crystal	symmetry	functional	result	measured
K4PtNiH4	P4/mmm	GGA-PBEsol	lattice constant a 4.024 Å; lattice constant c 11.98 Å	-
bismuth oxytelluride	I4/mmm	GGA-PBE	lattice constant a 4.014 Å; lattice constant c 12.88 Å; density 9.240 g/cm³; mean distance to the nearest neighbour 2.580 Å; shortest distance between two atoms 2.361 Å	a = 3.98, c = 12.7 Å (tetragonal layered)